GaInAsSb (R3m) (+3% uniaxial strain along [0001]) was studied in revTPSS, where its cell volume per atom equals 29.2 A^3/atom.
Within LAK, trigonal GaAlNP (P3m1, No. 156) is found to have a cell volume per atom of 15.5 A^3/atom.
Within r2SCAN meta-GGA, rhombohedral Au2In3Sn (R3m, No. 160) is found to have a cell volume per atom of 24.0 A^3/atom.
orthorhombic Mg2CoMnO5 (Ima2, No. 46) was studied in PBE+U, where its cell volume per atom equals 10.6 A^3/atom.
Within r2SCAN meta-GGA, BaSrHf2O6 (Fm-3m) (-2.4% biaxial strain in the (001) plane) is found to have a cell volume per atom of 13.6 A^3/atom.
Within DFT (PBE), orthorhombic Ti3Pt3Ge2Si (C222, No. 21) is found to have a cell volume per atom of 17.6 A^3/atom.
Within DFT-LDA, cubic CaZrO3 (Pm-3m, No. 221) (at 1.5 gigapascals) is found to have a cell volume per atom of 13.2 A^3/atom. Experimentally, CaZrO3 (Pm-3m) at ambient pressure has a volume of 12.99 Å³/atom (diffraction).
rhombohedral InAlAsSb (R3m, No. 160) was studied in DFT (PBEsol), where its cell volume per atom equals 28.5 A^3/atom.
hexagonal ReB2 (at 4 gigapascals) was studied in r2SCAN meta-GGA, where its cell volume per atom equals 9.0 A^3/atom. When ReB2 (P63/mmc) at ambient pressure is measured, the volume is 9.08 Å³/atom (diffraction).
rhombohedral Sn2PbSi2 (R3m, No. 160) was studied in SevenNet-0 (machine-learned potential), where its cell volume per atom equals 30.7 A^3/atom.
4H-Ge (P63/mmc) (+2.25% biaxial strain in the (0001) plane) was studied in GFN1-xTB (tight binding), where its cell volume per atom equals 25.1 A^3/atom. As measured, unstrained Ge (Fd-3m) has a volume of 22.64 Å³/atom (298 K, diffraction).
Within MS2, tetragonal MgLaYO4 (I4mm, No. 107) is found to have a cell volume per atom of 12.7 A^3/atom.
rhombohedral Cd2AsCl (R3m, No. 160) was studied in DFT (PBE), where its cell volume per atom equals 31.2 A^3/atom.
rhombohedral ordered Cd0.5Zn0.5S (R3m, No. 160) was studied in PET-MAD-S 1.6+D3(BJ) (machine-learned potential), where its cell volume per atom equals 22.0 A^3/atom.
Within DFT (PBEsol), hexagonal Pt6Ge2Si (P-6, No. 174) is found to have a cell volume per atom of 15.0 A^3/atom.
Within PET-OMat-S (machine-learned potential), hexagonal Fe6GaSn (P-6m2, No. 187) (at 2.5 gigapascals) is found to have a cell volume per atom of 12.8 A^3/atom.
Within PET-OMAD-S (machine-learned potential), hexagonal SnO2 (P6_222, No. 180) is found to have a cell volume per atom of 22.5 A^3/atom. Measurements on SnO2 (P42/mnm) find a volume of 11.92 Å³/atom (diffraction).
zinc blende GaAs (F-43m, No. 216) was studied in DFT (PBE), where its cell volume per atom equals 23.7 A^3/atom. When it is measured, the volume is 22.59 Å³/atom (diffraction).
rutile TiO2 (P4_2/mnm, No. 136) (+2.4% [001] uniaxial strain) was studied in DFT (PBE), where its cell volume per atom equals 10.8 A^3/atom. In the lab, unstrained TiO2 (P42/mnm) shows a volume of 10.39 Å³/atom (diffraction).
Within MACE-MPA-0 (machine-learned potential), orthorhombic AuIn4 (Ccce, No. 68) is found to have a cell volume per atom of 25.7 A^3/atom.
Within SevenNet-l3i5 (machine-learned potential), trigonal ordered Si0.5Ge0.25Sn0.25 (P3m1, No. 156) is found to have a cell volume per atom of 24.7 A^3/atom.
trigonal Sn4C3Ge (P3m1, No. 156) was studied in vdW-DF-cx, where its cell volume per atom equals 19.3 A^3/atom.
trigonal ordered Mg0.5Zn0.5O (P3m1, No. 156) (biaxially strained by -1% in the (0001) plane) was studied in PET-OMat-S (machine-learned potential), where its cell volume per atom equals 12.2 A^3/atom.
Within PET-MAD-S 1.6 (machine-learned potential), TiWCN (P3m1) is found to have a cell volume per atom of 10.3 A^3/atom.